Calculations on HfZr3O8 in Pmm2 with DFT-PBEsol yield a volume of 21 Å³ per atom.

In the lab, unstrained Cu2SnS3 (Cc) shows a volume of 20.06 Å³/atom (293 K, diffraction). Calculations on Cu2SnS3 in Cc (+2% biaxial strain in the (001) plane) with DFT-r2SCAN yield a volume of 20 Å³ per atom.

With PET-OMat-S (machine-learned potential), we obtain for Ga2PAs in P3m1 a volume of 22 Å³ per atom.

In the lab, unstrained Na3ScF6 (P21/c) shows a volume of 13.20 Å³/atom (diffraction). Calculations on Na3ScF6 in P21/c (+2% biaxial strain in the (001) plane) with PET-OMat-S (machine-learned potential) yield a volume of 14 Å³ per atom.

With DFT (LDA), we obtain for WMoN2 in P3m1 a volume of 10 Å³ per atom.

With MACE-MPA-0 (machine-learned potential), we obtain for BaSrFeBiSe6 in F-43m (at 1 GPa) a volume of 28 Å³ per atom.

With EAM (force field), we obtain for Ti2CuAl in Cmmm (+1.2% uniaxial strain along [100]) a volume of 16 Å³ per atom.

With DFT-PBE, we obtain for KRbCd2O3 in R-3m (at 3 GPa) a volume of 24 Å³ per atom.

Calculations on W3Hf5Si6Ge2 in Pmm2 with DFT-PBEsol yield a volume of 17 Å³ per atom.

In the lab, unstrained HfCl4 (P2/c) shows a volume of 27.35 Å³/atom (diffraction). With PET-MAD-S 1.6+D3(BJ) (machine-learned potential), we obtain for HfCl4 in P2/c (-2% uniaxial strain along [001]) a volume of 27 Å³ per atom.

Experimentally, TaVO5 (Pnma) has a volume of 16.19 Å³/atom (diffraction). With DFT-PBEsol, we obtain for TaVO5 in Pm a volume of 12 Å³ per atom.

Experiment gives SiC (F-43m) a volume of 10.35 Å³/atom (diffraction). With Tersoff (force field), we obtain for β-silicon carbide a volume of 10 Å³ per atom.